Computed values

MgZnLa2Sn2 (space group Immm)
functional: DFT (PBEsol)
atomic volume: 26.5 Å3/atom

Zr$_3$GaN (space group Cmcm, orthorhombic), +1% strain applied along the [001] axis
functional: PET-OMAD-S (machine-learned potential)
atomic volume: 16.8 Å3/atom

ordered Hg$_{0.5}$Cd$_{0.5}$S$_{0.75}$Te$_{0.25}$ (space group Cm, monoclinic)
functional: SCAN
atomic volume: 27.6 Å3/atom

Co3PtCu4 (space group P2/m)
functional: DFT (r2SCAN)
atomic volume: 12.0 Å3/atom

NbNiPd (space group Pmmn, orthorhombic)
functional: DFT (PBEsol)
atomic volume: 14.0 Å3/atom

InGaTe$_3$ (space group P6$_1$, hexagonal)
functional: DFT (r2SCAN)
atomic volume: 34.5 Å3/atom

Mn$_2$Ga$_3$ (space group P$\bar{3}$m1, trigonal), (0001)-plane biaxial strain: -3.6%
functional: DFT (PBEsol)
atomic volume: 13.5 Å3/atom

MnMo$_3$Ga$_4$ (space group P4/mmm, tetragonal)
functional: DFT (PBEsol)
remark: not the ground state
atomic volume: 14.5 Å3/atom

NiAs-type niobium(II) sulfide (space group P6$_3$/mmc, hexagonal), at 5 GPa
functional: MS2
atomic volume: 15.3 Å3/atom
experimental value: NbS (P63/mmc) at ambient pressure: volume 15.42 Å³/atom (diffraction)

HfZr$_7$C$_4$O (space group R3m, rhombohedral)
functional: DFT (LDA)
atomic volume: 15.0 Å3/atom

CaBi$_2$O$_4$ (space group Fd$\bar{3}$m, cubic)
functional: DFT (PBEsol)
atomic volume: 17.3 Å3/atom

kawazulite (Bi$_2$Te$_2$Se), +1.5% strain applied along the [11$\bar{2}$0] axis
functional: PET-MAD-S 1.6+D3(BJ) (machine-learned potential)
atomic volume: 32.7 Å3/atom

cubic tripotassium hexafluoroaluminate, starting from the Immm structure
functional: DFT (LDA)
atomic volume: 14.6 Å3/atom

LaNiO$_3$ (space group R$\bar{3}$c, rhombohedral), -1.2% strain applied along the [1$\bar{1}$00] axis
functional: r2SCAN+SOC
remark: doubtful: the cells may differ in a second way, such as a distortion that only some of them made, so their differences needn't come from the stated change
atomic volume: 11.1 Å3/atom
experimental value: unstrained LaNiO3 (R-3c): volume 11.25 Å³/atom (diffraction)

SrPbZn2Cl8 (space group I-4)
functional: PET-OMat-S (machine-learned potential)
atomic volume: 26.3 Å3/atom

In$_2$Ga$_4$AlSb$_7$ (space group R3m, rhombohedral)
functional: PET-OMAD-S (machine-learned potential)
atomic volume: 30.3 Å3/atom

CrRh2 (space group I4/mmm)
functional: DFT (PBEsol)
atomic volume: 12.8 Å3/atom

K2TeCl4Br2 (space group I4/mmm)
functional: OFR2
atomic volume: 29.4 Å3/atom

ZrMn$_2$Ga$_3$ (space group P4/mmm, tetragonal)
functional: DFT (PBEsol)
atomic volume: 14.7 Å3/atom

BaSr$_2$Ti$_3$O$_9$ (space group P4/mmm, tetragonal), (100)-plane biaxial strain: +1%
functional: rigid-ion Morse (force field)
atomic volume: 12.4 Å3/atom

Ag$_4$Cu$_2$Sn$_2$SOTe$_6$ (space group Cm, monoclinic)
functional: MACE-MPA-0 (machine-learned potential)
atomic volume: 28.0 Å3/atom

TaCu2 (space group Cmcm)
functional: PET-OMat-S (machine-learned potential)
atomic volume: 14.1 Å3/atom

Ba$_2$SrScO$_6$ (space group Fm$\bar{3}$m, cubic), at 4 GPa
functional: SevenNet-l3i5 (machine-learned potential)
atomic volume: 16.7 Å3/atom

Re$_3$S$_5$Se (space group P3m1, trigonal)
functional: rev-vdW-DF2
remark: doubtful: it relaxed to a cell whose proportions differ from the given one's by over 8%
atomic volume: 17.8 Å3/atom